Simulation summary

1. SiO2 (silicon dioxide) [Ima2, No. 46]: MACE-MPA-0 (machine-learned potential) atomic volume 18.6 Å3/atom [measured: SiO2 (P3121): volume = 12.58 Å³/atom (diffraction)]
2. GaS (gallium(II) sulfide) [P-6m2, No. 187], ε_biax = -1.5% in the (0001) plane: r2SCAN+D3(BJ) atomic volume 21.2 Å3/atom [measured: unstrained GaS (P63/mmc): volume = 21.57 Å³/atom (diffraction)]
3. GeSb2SeTe3 [R3m, No. 160], ε_biax = -1.5% in the (0001) plane: HSEsol (remark: doubtful: the gap is so narrow that the bands may be crossed or inverted) calculated bandgap 0.13 eV
4. ZrNbNi2 [Pm], -1.2% uniaxial strain along [010]: LDA calculated bandgap 0.00 eV
5. ZnCdGaSc3O8 [R3m, No. 160]: PBEsol electron effective mass 0.32 m0
6. HfTa2Nb3C6 [Cm, No. 8], ε_biax = -3% in the (100) plane: PET-MAD-S 1.6 (machine-learned potential) atomic volume 11.0 Å3/atom
7. Cd6S3SeTe2 [P3m1], +3% biaxial strain in the (11-20) plane: PET-OMat-S (machine-learned potential) strain energy E_s 11.19 meV per atom, average in-plane normal stress (+ tensile, − compressive) 2.003 GPa
8. Nb2Ti6Si7Ge [Pmmm, No. 47], at 4 gigapascals: optB88-vdW N(E) within ~0.4 eV of E_F 0.600 states/eV per atom